* InNTi2 (R-3m): rVV10 volume per atom 15 Å³/atom
* CaNPt (P42/mmc), (110) plane strained biaxially by +1.5%: r²SCAN volume per atom 17 Å³/atom
* hafnium diantimonide (I4/mcm): MS-B86bl volume per atom 23 Å³/atom [experimental value: HfSb2 (Pnnm): volume = 24.00 Å³/atom (diffraction)]
* AlGa2InP4 (P-42m): MS2 volume per atom 22 Å³/atom
* Ag4BaMg2Sr5 (I4/mmm): GGA-PBEsol volume per atom 31 Å³/atom
* As2Ga3In2Sb3 (R3m), (10-10) plane strained biaxially by +0.5%: r²SCAN volume per atom 29 Å³/atom
* SnMgSe2 (P63mc): r2SCAN+rVV10 volume per atom 28 Å³/atom
* Nb2S3V (R32): SCAN volume per atom 15 Å³/atom
* Cd2CsKP2 (C2/m): r2SCAN+D3(BJ)-ATM volume per atom 30 Å³/atom
* Co3Fe2 (I4/mmm): r²SCAN volume per atom 11 Å³/atom
* Au2CuNiTi2Zn2 (P-4m2): PET-OMat-S (machine-learned potential) volume per atom 15 Å³/atom
* kesterite copper zinc germanium sulfide: r²SCAN volume per atom 19 Å³/atom
* galena (PbS) (Fm-3m): rev-vdW-DF2 volume per atom 28 Å³/atom [experimental value: volume = 26.15 Å³/atom (diffraction)]
* In3Al3P5Bi (P3m1): PET-MAD-S 1.6 (machine-learned potential) volume per atom 25 Å³/atom
* Ag2RuZr (I4/mmm): BEEF-vdW volume per atom 18 Å³/atom
* AlIn2Sb3 (Cmc21): GGA-PBEsol volume per atom 33 Å³/atom